Simulation summary

When Tl2SrO2 (R-3m) is calculated with DFT (r2SCAN), the enthalpy of formation is -1.6 eV per atom. We ran an optimally tuned hybrid (PBE-based) on Ag1 Li1 Te1 (F-43m, No. 216) and found that its tuned fraction of short-range exact exchange is 33.0 % and its second central moment of the Wannier function used in the tuning procedure is 3.14 Å². When Be2 Ca1 P2 (P-3m1, No. 164) is calculated with hybrid DFT (HSE06), the calculated minimum direct band gap is 2.16 eV, the theoretical density is 2.50 g/cm^3 and the formation energy with respect to competing phases is -118 meV per atom. When Al2 S4 Zn1 (Fd-3m, No. 227) is calculated with hybrid DFT (HSE06), the net magnetic moment μ is 0.0 μB/atom. We ran r2SCAN+rVV10 on Ba1 Hg2 In6 (P4/mmm, No. 123) and found that its enthalpy of formation is -0.2 eV per atom. When Al1 Br1 Se1 (Pmn2_1, No. 31) is calculated with r2SCAN+D4, the static dielectric constant ε0 is 6. We ran DFT (r2SCAN) on Bi3 Pt2 Tl1 (Pm, No. 6) and found that its theoretical density is 12.68 g/cm^3, its formation energy with respect to competing phases is 29 meV per atom, its cohesion energy is 3.59 eV per atom and its density of states at the Fermi energy is 0.50 per eV per atom. We ran DFT (r2SCAN) on Ca1 Pt2 Si1 (I4/mcm, No. 140) and found that its calculated energy gap is 0.0 eV. When KZn4SnAs2 (R-3m) is calculated with DFT-PBEsol, the net magnetic moment μ is 0.0 μB/atom. When chalcopyrite ZnSnAs2 is calculated with r2SCAN+rVV10, the electron effective mass is 0.03 mₑ. We ran DFT-PBEsol on Li2 O4 S1 (Fddd, No. 70) and found that its volume per atom is 10 Å^3/atom. Experiment gives Li2 O4 S1 (P21/c) a volume of 11.70 Å³/atom (diffraction). When Rb4 Te1 (R-3m, No. 166) is calculated with DFT (r2SCAN), the smallest principal plasma frequency ħω_p is 1.38 eV, the total solar absorptance of a smooth, flat surface is 63 %, the localised surface plasmon Q factor (−ε1/ε2) for 633 nm light is 0.00, the reflectance at 633 nm is 10 %, the polarised reflectance contrast ΔR at 633 nm is 22 points and the ωp,mid/ωp,max (principal values) is 1. When AgB2 (P6/mmm) is calculated with DFT (r2SCAN), the net magnetic moment μ is 0.0 μB/atom. When Be1 Cs2 S4 Si1 (C2, No. 5) is calculated with DFT (r2SCAN), the electronic dielectric constant is 3.48. We ran a learned potential, quasi-harmonic to first order, on a structure that the potential relaxed and DFT didn't on HoIn9 (Cmmm) and found that its αL (directional avg., 300 K, ML potential) is 26.2 ×10⁻⁶ K⁻¹, its Grüneisen parameter γ at 300 K (MLIP) is 2.34, its thermal pressure coefficient at 300 K from a machine-learning potential is 3.84 MPa/K, its lattice thermal expansion coefficient (1/a)(da/dT) at 300 K with an ML potential is 39.4 ×10⁻⁶ K⁻¹, its coefficient of thermal expansion in the b direction at 300 K calculated with a machine learning interatomic potential is 19.3 ×10⁻⁶ K⁻¹ and its coefficient of linear thermal expansion parallel to c at 300 K (machine learning force field) is 19.9 ×10⁻⁶ K⁻¹. We ran DFT (r2SCAN) on PaPtP (P3m1) and found that its enthalpy of formation is -1.3 eV per atom. When Cu1 N1 Sc3 (Pm-3m, No. 221) is calculated with r2SCAN+rVV10, the theoretical density is 4.27 g/cm^3, the formation energy with respect to competing phases is 79 meV per atom, the cohesion energy is 5.26 eV per atom and the density of states at the Fermi energy is 0.68 per eV per atom. When Ga2GeTe4 (P-3m1) is calculated with DFT (r2SCAN), the enthalpy of formation is -0.2 eV per atom. We ran r2SCAN+rVV10 on Be1 O4 Rb2 Ti1 (Cm, No. 8) and found that its volume per atom is 15 Å^3/atom. We ran DFT (r2SCAN) on Ca1 Cd1 O6 Ti2 (R3, No. 146) and found that its net magnetic moment μ is 0.0 μB/atom. When Ac1 Br1 Si1 (P-3m1, No. 164) is calculated with DFT-PBE, the calculated energy gap is 0.0 eV. We ran G0W0@r2SCAN (with r2SCAN's spin-orbit coupling added) on O7 S1 Te2 (Pmn2_1, No. 31) and found that its calculated lowest direct G₀W₀ quasiparticle gap including SOC is 5.64 eV and its calculated minimum direct gap minus fundamental gap from G0W0 with spin-orbit coupling is 0.04 eV. When Ba2 Pd4 Sb2 Te1 (P-3m1, No. 164) is calculated with DFT (r2SCAN), the total solar absorptance of a smooth, flat surface is 52 %, the localised surface plasmon Q factor (−ε1/ε2) for 633 nm light is 0.00, the reflectance at 633 nm is 43 %, the daylight transmittance at a film thickness of 10 nm is 48 %, the polarised reflectance contrast ΔR at 633 nm is 4 points and the mean imaginary relative permittivity ε″ due to interband transitions in the 800–2500 nm range is 17.2. When Li4 P2 S6 (P-31m, No. 162) is calculated with DFT (r2SCAN), the net magnetic moment μ is 0.0 μB/atom. We ran anisotropic Eliashberg theory in PBEsol on S2 Sc1 Y1 (R-3m, No. 166) and found that its Tc (aniso. Eliashberg) is 4.4 K. We ran DFT (r2SCAN) on Co1 S1 Sb1 (P2_13, No. 198) and found that its volume per atom is 17 Å^3/atom. In the lab, Co1 S1 Sb1 (Pmn21) shows a volume of 17.15 Å³/atom (diffraction). We ran r2SCAN+rVV10 on Ag1 C2 I1 Ti4 (P-6m2, No. 187) and found that its theoretical density is 6.24 g/cm^3, its cohesion energy is 5.46 eV per atom and its density of states at the Fermi energy is 0.635 per eV per atom. We ran r2SCAN+rVV10 on As1 Cs1 H2 Zn2 (P-3m1, No. 164) and found that its enthalpy of formation is -0.2 eV per atom. When RbKS (Pnma) is calculated with time-dependent LDA, the energy loss at the strongest EEL peak by time-dependent density functional theory is 24.7 eV. When Sr2HgO2Cl2 (C2/m) is calculated with DD-r2SCANH with spin-orbit coupling, the difference between the lowest direct and fundamental band gaps (E_dir − Eg) in DD-r2SCANH is 0.41 eV. When La1 Na1 S2 (I4_1/amd, No. 141) is calculated with r2SCAN, quasi-harmonic to first order, the mean linear thermal expansion coefficient at 300 K from r2SCAN is 19.7 ×10⁻⁶ K⁻¹, the r2SCAN Grüneisen parameter γ at 300 K is 1.58 and the (∂P/∂T)_V at 300 K (r2SCAN) is 2.41 MPa/K. We ran DFT (r2SCAN) on Bi3 Li4 Pt3 (Imm2, No. 44) and found that its theoretical density is 10.61 g/cm^3, its cohesion energy is 3.55 eV per atom and its density of states at the Fermi energy is 0.37 per eV per atom.